Simulation summary

crystal & space group & case & measured & theory & remark & result \\
\hline
polar LiOsO3 & - & - & - & r²SCAN & - & volume per atom 9.8 Å^3/atom \\
Mn3Rh4Te & R-3m & - & - & r²SCAN & - & magnetic moment 1.88 μ_B/atom \\
YAg2BiSe4 & C2/m & - & - & r²SCAN+rVV10 & - & formation energy from the elements -0.86 eV atom⁻¹ \\
Li2RaZrS4 & I-42m & - & - & r²SCAN & - & ρ_calc 3.79 g cm⁻³; cohesive energy E_c 4.58 eV atom⁻¹ \\
KCu2NbS4 & Ama2 & - & - & GGA-PBE & - & magnetic moment 0.00 μ_B/atom \\
K4BeAs2 & R-3m & - & - & r²SCAN+rVV10 & - & formation energy from the elements -0.55 eV atom⁻¹ \\
K2NiF4-type Sr2CrO4 & - & u: 8.0, double counting: following, kelvin: 600 & Sr2CrO4 (I4/mmm): band gap = 0.3 eV (film, in-plane optical conductivity) & PBEsol+DMFT at 600 K with U = 8 eV, paramagnetic & - & DMFT spectral gap in the paramagnetic state 0.0 eV; m*/m_band (DMFT) 4.7; linear specific-heat coefficient γ (DMFT, per f.u.) 87.2 mJ/(mol K²); largest PM-state long-lived site magnetic moment along one axis calculated with DMFT 1.9 μ_B; maximum DMFT instantaneous local moment √⟨m_z²⟩ 2.32 μ_B \\
Lu3Hf4Nb3O20 & P-1 & - & - & r²SCANh & - & theoretical lowest direct bandgap 4.35 eV; energy above the convex hull of competing phases 36 meV/atom \\
LaRhSi & P4/nmm & - & - & r²SCAN+rVV10 & - & spin polarization P of the electric current (P < 0 for minority spin) 35 % \\
TlAu3Se2 & P-3m1 & - & - & vdW-DF-cx & - & ρ_calc 10.33 g cm⁻³; energy above the convex hull of competing phases 92 meV/atom \\
La2PdAs2 & P6_3/mmc & - & - & r²SCAN & - & volume per atom 25.4 Å^3/atom \\
Ca2GdRuO6 & C2/m & - & - & r²SCAN & - & spin polarisation of the current along its most favourable direction 0.0 %; maximal altermagnetic spin-splitting energy 0.00 eV; average altermagnetic spin splitting 0.000 eV \\
SmN & Fm-3m & - & SmN (Fm-3m): optical gap = 1.3 eV (give or take 0.1, at an unstated temperature, by optical reflection and transmission, on a polycrystalline film) & r²SCAN+rVV10 & 4f levels left out & theoretical E_g 0.15 eV \\
Ni3Pd2Cl10 & C2/m & - & - & r²SCAN+U & - & formation energy from the elements -0.85 eV atom⁻¹ \\
CaRuSiH & P4/nmm & - & - & r²SCAN & - & ρ_calc 4.29 g cm⁻³; energy above the convex hull of competing phases 105 meV/atom; cohesive energy E_c 4.48 eV atom⁻¹; Fermi-level density of states 0.29 per eV per atom \\
NdRh2As2 & P4/nmm & - & - & r²SCAN & - & formation energy from the elements -1.03 eV atom⁻¹ \\
NaNiPO4·3H2O & P3 & - & - & r²SCAN+U+rVV10 & the magnetic order is undecided & highest magnetic moment on any atom 1.74 μ_B; μ_0M_s 0.18 T; energetic preference for ferromagnetism over the lowest-lying alternative ordering 0.0 meV per magnetic atom \\
Co5H & P-1 & - & - & r²SCAN & - & volume per atom 9.2 Å^3/atom \\
NaHg4Sb3 & R-3m & - & - & GGA-PBE & - & formation energy from the elements -0.03 eV atom⁻¹ \\
magnetoplumbite-type CaAl12O19 & - & - & - & HSE06 & - & volume per atom 9.1 Å^3/atom \\
ZrI2Cl & Pmmn & - & - & r²SCAN+rVV10 & - & volume per atom 35.0 Å^3/atom \\
MnOs & Pmma & - & - & r²SCAN & - & volume per atom 13.4 Å^3/atom \\
CsCl-type CsI & - & - & - & GGA-PBE & - & magnetic moment 0.00 μ_B/atom \\
LaMnGe2 & I-4m2 & - & - & r²SCAN & - & highest magnetic moment on any atom 3.75 μ_B; μ_0M_s 0.02 T; magnitude of the spin polarization at the Fermi level 11 %; energetic preference for ferromagnetism over the lowest-lying alternative ordering -118 meV per magnetic atom \\